Calculations on Ag7In (space group Fmmm) with GGA-PBEsol (remark: without LO-TO splitting) yield a highest zone-center phonon of 167 cm-1.
Calculations on CaInCl6 (space group Fm-3m) with PET-MAD-S 1.6 (machine-learned potential) (remark: without LO-TO splitting) yield a highest zone-center phonon of 313 cm-1.
With MACE-MPA-0 (machine-learned potential), we obtain for hexagonal Mg<sub>2</sub>In<sub>2</sub>O<sub>5</sub> (space group P6<sub>3</sub>/mmc, hexagonal) (remark: without LO-TO splitting) a highest zone-center phonon of 645 cm-1.
Calculations on K2IrBr6 (space group Fm-3m) with GGA-PBEsol (remark: without LO-TO splitting) yield a highest zone-center phonon of 234 cm-1. Experiment gives it a highest zone-centre phonon of 233 cm⁻¹ (295 K, infrared spectroscopy).
Calculations on Mg2SnBeSe4 (space group C2/m) with PET-OMat-S+D3(BJ) (machine-learned potential) (remark: without LO-TO splitting) yield a highest zone-center phonon of 318 cm-1.
With GGA-PBEsol, we obtain for cubic TiRhPdGa (space group F-43m, cubic) (remark: without LO-TO splitting) a highest zone-center phonon of 219 cm-1.
With SevenNet-0 (machine-learned potential), we obtain for monoclinic ordered Sn<sub>2.5</sub>Si<sub>0.5</sub>Pb<sub>2</sub> (space group Cm, monoclinic) (remark: without LO-TO splitting) a highest zone-center phonon of 300 cm-1.
Calculations on tetragonal GeSb<sub>2</sub>S<sub>4</sub> (space group I-4m2, tetragonal) with GGA-PBEsol (remark: without LO-TO splitting) yield a highest zone-center phonon of 223 cm-1.